Simulation summary

With r²SCAN, we obtain for Sb2O3 [P63mc] (at 12 GPa) a lattice constant a of 7.238 Å, a lattice constant c of 5.549 Å, a density of 7.692 g/cm³ and a mean distance to the nearest neighbour of 2.058 Å. As measured, Sb2O3 (valentinite, Pccn) at ambient pressure has a density of 5.79 g/cm³.

Calculations on rhombohedral Cd₅Hg₂Te₇ [R3m] with r²SCAN yield a lattice constant a of 4.644 Å, a lattice constant c of 79.48 Å, a density of 6.229 g/cm³, a mean distance to the nearest neighbour of 2.841 Å, a shortest distance from Cd to its first shell of neighbours of 2.839 Å and a longest distance from Cd to its first shell of neighbours of 2.845 Å.

Calculations on monoclinic ordered K₂Cd₀.₅Zn₀.₅Sn [C2/m] (C2/m ordering, 100% unlike pairs) with r²SCAN yield a lattice constant a of 8.433 Å, a lattice constant b of 10.88 Å, a lattice constant c of 6.388 Å, a density of 3.240 g/cm³ and a mean distance to the nearest neighbour of 3.172 Å.

With r2SCAN+D3(BJ), we obtain for monoclinic C₁₂H₆N₂O₂S₂ [P2₁/c] (pressure: 4 GPa) a lattice constant a of 7.563 Å, a lattice constant b of 4.485 Å, a lattice constant c of 15.16 Å, a density of 1.980 g/cm³, a mean distance to the nearest neighbour of 1.222 Å and a shortest distance from H to its first shell of neighbours of 1.029 Å. In the lab, C12H6N2O2S2 (P21/c) shows a = 8.236 Å (single crystal, 171 K, single-crystal X-ray diffraction, on the paper's own axes).